Computed values

| crystal | symmetry | system | method | DOS within ~0.2 eV of E_F [states/eV per atom] | spin polarisation in the vicinity of the Fermi level [%] | largest on-site spin moment [Bohr magnetons] | energy difference ΔE with respect to the unstrained lattice [meV atom⁻¹] | average in-plane normal stress (+ tensile, − compressive) [GPa] | expt. |
|---|---|---|---|---|---|---|---|---|---|
| CoNi | No. 123 | -0.75% (001) biaxial strain | DFT (PBEsol) | 1.181 | -72.39 | 1.638 | 1.160 | -2.270 | unstrained CoNi (alloy, Fm-3m): ordered moment 1.8 μB (for Co, neutron diffuse scattering) |